Simulation summary

| compound | symmetry | case | theory | remark | result | measured |
|---|---|---|---|---|---|---|
| tetragonal InPdCu2Sn8 | I4/mmm | - | GGA-PBEsol | without LO-TO splitting | highest-frequency Γ mode without LO–TO splitting 156 1/cm | - |
| cubic HfIrCu4 | F-43m | - | SOGGA11 | - | formation energy per atom -0.2 eV per atom | - |
| tetragonal Ba2P | I41/amd | - | HSE | - | formation energy per atom -0.9 eV per atom | - |
| trigonal aluminium monotelluride (AlTe) | P-3m1 | - | r²SCAN+D3(BJ) | - | theoretical minimum direct band gap 1.973 eV | - |
| tetragonal Cs2BaSrCl6 | P4/m | - | GGA-PBEsol | - | volume 36 Å³ per atom | - |
| tetragonal BaCaMg | I4mm | ε_biax = +2% in the (110) plane | PET-OMat-S (machine-learned potential) | - | E(ε) − E(0) 3.175 meV/atom; average in-plane stress (σ_xx + σ_yy)/2 (tensile > 0) 0.614 GPa | - |
| rhombohedral MnHfCl6 | R-3 | - | r²SCAN | doubtful: two programs disagree under PBEsol | maximum local spin moment 4.567 μ_B | - |
| cubic Ce3CoSn | Pm-3m | - | GGA-PBEsol | - | lowest ω_opt(Γ) (< 0 if imaginary) 56.85 1/cm | - |
| trigonal TiV2WN4 | P3m1 | - | SCAN+rVV10 | - | formation energy per atom -1.3 eV per atom | - |
| Tl2CdZnF6 | P4/mmm | at 2 GPa | HSE | - | theoretical minimum direct band gap 5.177 eV | - |
| orthorhombic Cu2Ni | Cmcm | with the lattice vectors of Cu2Al | r²SCAN | - | total EPC strength λ 0.086; mean free path of electrons at room temperature 28.89 nm | - |
| orthorhombic W2TiMoSe8 | Pmm2 | under +2.25% shear between [010] and [100] | rVV10 | - | density of electronic states g(E) within roughly 0.4 eV on either side of the Fermi level 0.375 states/eV per atom; E(ε) − E(0) 0.373 meV/atom; shear stress 0.241 GPa | - |
| Cs2Ag2Si3C | Pmm2 | - | GGA-PBEsol | doubtful: the cell and its end members may not have kept one structure | E_mix (ref. CsAgC2 and CsAgSi2, both P42/mmc) 144.3 meV/atom | - |
| tetragonal YCuMnGe2 | I-4m2 | -0.75% [110] uniaxial strain | r²SCAN | - | lowest ω_opt(Γ) (< 0 if imaginary) 94.07 1/cm | - |
| rhombohedral MgCd2Hg2Te5 | R3m | ε_biax = +2% in the (0001) plane | PET-OMat-S+D3(BJ) (machine-learned potential) | - | E(ε) − E(0) 5.808 meV/atom; average in-plane stress (σ_xx + σ_yy)/2 (tensile > 0) 1.341 GPa | - |
| tetragonal BaO2 | I4/mmm | - | HISS+SOC | - | theoretical band-gap energy 4.6 eV | - |
| KAlSeTe | I212121 | - | r²SCAN+D4 | doubtful: it includes the strain energy of another functional's geometry | formation energy per atom -1.1 eV per atom | - |
| cubic Zn3Ge | Pm-3m | - | GGA-PBEsol | doubtful | ⟨v_F⟩ 12.49 10⁵ m/s | - |
| rhombohedral Ta2NbWC3 | R3m | - | HSE | doubtful: it includes the strain energy of another functional's geometry | formation energy per atom -0.5 eV per atom | - |
| trigonal CsTiO6Br | P312 | - | r²SCAN | - | volume 16 Å³ per atom | - |
| Na4RaP2 | R-3m | -2% uniaxial strain along [1-100] | r²SCAN | - | volume 26 Å³ per atom | - |
| trigonal Ca3Mg2Cu2As4 | P-3m1 | - | PET-OMat-S (machine-learned potential) | - | B_0 56 GPa | - |
| tetragonal RhAl7 | P4/mmm | - | HSE | - | formation energy per atom -0.3 eV per atom | - |
| tetragonal Li2CdI4 | P-42m | ε_biax = +1.2% in the (001) plane | HSE | - | theoretical band-gap energy 3.6 eV | - |
| Li6NO5I | F-43m | - | GGA-PBEsol | - | low-frequency dielectric constant 8 | - |
| rhombohedral potassium hexafluorobromate(V) (KBrF6) | R-3m | - | r²SCAN | - | volume 15 Å³ per atom | - |
| orthorhombic molybdenum (Mo) | Fddd | - | SevenNet-0 (machine-learned potential) | doubtful: it relaxed to a cell whose proportions differ from the given one's by over 8% | volume 16 Å³ per atom | Mo (Im-3m): volume = 15.58 Å³/atom (diffraction) |
| rhombohedral BaHfBi2 | R-3m | - | r²SCAN+SOC | - | volume 34 Å³ per atom | - |
| LiVF6 | C2/m | -1.2% uniaxial strain along [001] | HSE | - | theoretical minimum direct band gap 4.948 eV | - |
| cubic AgYScAl | F-43m | with the lattice vectors of MgYScAl | DFT-LDA | - | theoretical band-gap energy 0.0 eV | - |
| orthorhombic Ga2Al2As3Sb | Fmm2 | - | GFN1-xTB (tight binding) | - | G_H 24.28 GPa; Young's modulus (Voigt–Reuss–Hill average) 64.35 GPa; Poisson's ratio (Hill) 0.325; Vickers hardness (empirical model) 3.667 GPa; longitudinal sound velocity v_l (polycrystalline) 4.467 km/s; polycrystalline shear wave velocity 2.274 km/s | - |
| tetragonal Cs2Sr2BiAs | P4mm | - | mTASK | doubtful | hole eff. mass (directional harmonic avg.) 1.437 m_0 | - |